DFT results

Calculations on lithium cadmium gallium telluride (LiCd2GaTe4) (space group I-4) with r²SCAN yield a stiffness matrix element C33 of 47.54 GPa, a stiffness matrix element C44 of 18.90 GPa, a VRH Poisson's ratio of 0.315, a longitudinal acoustic velocity (polycrystalline average) of 3.242 km/s, a transverse acoustic velocity vT in polycrystalline form of 1.683 km/s and a θD^el of 176.3 K.
With r²SCAN, we obtain for neptunium nickel germanide (NpNi2Ge2) (space group P4/mmm) a DOS within ~0.4 eV of EF of 1.100 states/eV per atom and a maximum local spin moment of 3.583 Bohr magnetons.
Calculations on vanadium tin platinum sulfide (VSn2Pt2S10) (space group P-3m1) with PBEsol+SOC yield a magnetization M of 0.00 μB/atom.
Calculations on Ga4Se4TeS (space group C2/m) with r2SCAN+rVV10 yield a mean atomic volume of 22.4 Å³/atom.
With HSE06, we obtain for bismuth tungsten oxide (Bi6WO12) (space group R-3) a mean atomic volume of 15.6 Å³/atom.
With HSE06, we obtain for Fe2CoAlC (space group P4/mmm) (at 1.5 GPa) a magnetization M of 1.18 μB/atom.
Calculations on AuInSn intermetallic (space group C2/m) with HSE06 yield a computed electronic band gap of 0.00 eV.
With r2SCAN+D3(BJ), we obtain for GeS2 (germanium disulfide) (space group P3121) a mean atomic volume of 22.6 Å³/atom. In experiments on GeS2 (I-42d), the volume is 22.88 Å³/atom (diffraction).